Calculated properties

beta-TeO3 | MS-B86bl | atomic volume 12.1 A^3/atom; vs experiment: volume = 11.35 Å³/atom (diffraction)
Ca10CuAg intermetallic [I4/mmm], (110) biaxial strain, ε = -2.4% | DFT (PBEsol) | atomic volume 33.0 A^3/atom